| Compound | Space group | Case | Functional | Remark | Highest zone-center phonon frequency [cm-1] | measured |
|---|---|---|---|---|---|---|
| NbAs | I41md | +2.4% biaxial strain in the (100) plane, other dimensions held | DFT-PBEsol | without LO-TO splitting | 253 | unstrained NbAs (body-centred tetragonal, non-centrosymmetric (C4v), I41md): highest zone-centre phonon 275 cm⁻¹ (single crystal, 300 K, Raman spectroscopy) |
| Rb2KTlBr4 | #10 | - | MACE-MPA-0 (machine-learned potential) | without LO-TO splitting | 104 | - |
| BaIr2BP | #107 | - | DFT-PBEsol | without LO-TO splitting | 509 | - |
| AgZn2AlSe4 | #121 | - | DFT-PBEsol | without LO-TO splitting | 355 | - |